Computed values

crystal & symmetry & case & experimental value & method & remark & result \\
\hline
corundum-type V2O3 & - & (11-20) facet, 7.2 Å film & - & HSE06 & doubtful: the result may owe much to the strain of another method's geometry & largest single-site spin moment (m_max) 1.733 μB \\
NaFeO6I & P312 & (11-20) facet, 10.0 Å film & - & HISS & - & largest single-site spin moment (m_max) 3.500 μB \\
K3DyV2O8 & P-3m1 & - & - & PBEsol & not the ground state & largest single-site spin moment (m_max) 4.842 μB \\
Hf3Si & - & (111) slab, about 7 Å thick, with Ti for the outermost Hf & - & HSE06 & - & largest single-site spin moment (m_max) 1.372 μB \\
Ba2Cu2CoO2SeS & Cmmm & - & - & HSE06 & - & largest single-site spin moment (m_max) 2.626 μB \\
monoclinic AlNbO4 & - & Re_Nb, 1 in 6 & - & HSE06 & doubtful & largest single-site spin moment (m_max) 0.931 μB \\
Ruddlesden–Popper Sr3Ru2O7 & Ccce & - & - & HSE06 & - & largest single-site spin moment (m_max) 1.302 μB \\
IrNi2AgO6 & R3 & - & - & HSE06 & doubtful & largest single-site spin moment (m_max) 1.642 μB \\
UNI & P4/nmm & - & - & r2SCAN+D3(BJ) & - & largest single-site spin moment (m_max) 1.618 μB \\
CrSeBr & Pmmn & isolated sheet, 2 layers & - & r2SCAN+rVV10 & - & largest single-site spin moment (m_max) 3.027 μB; orbital part of the moment on the most strongly magnetic element 0.002 μB \\
Ba2CuP2O8 & - & (001) slab, about 13 Å thick, with Se for the outermost O & - & r2SCAN & - & largest single-site spin moment (m_max) 0.495 μB \\
CoVO4 & Cmcm & (110) facet, 13.5 Å film & - & HISS & - & largest single-site spin moment (m_max) 0.777 μB \\
VAlF5 & Immm & (001) surface, 3.8 Å film & - & PBEsol+U & - & largest single-site spin moment (m_max) 2.927 μB \\
alpha-FeMoO4 & C2/m & - & - & HSE12s & - & largest single-site spin moment (m_max) 3.584 μB \\
wolframite NiWO4 & - & (010) facet, 16.9 Å film & - & HSE06 & not the ground state & largest single-site spin moment (m_max) 1.758 μB \\
WV2O6 & P42/mnm & - & ordered moment 0.9 μB (for V, neutron powder diffraction) & HISS & - & largest single-site spin moment (m_max) 1.651 μB \\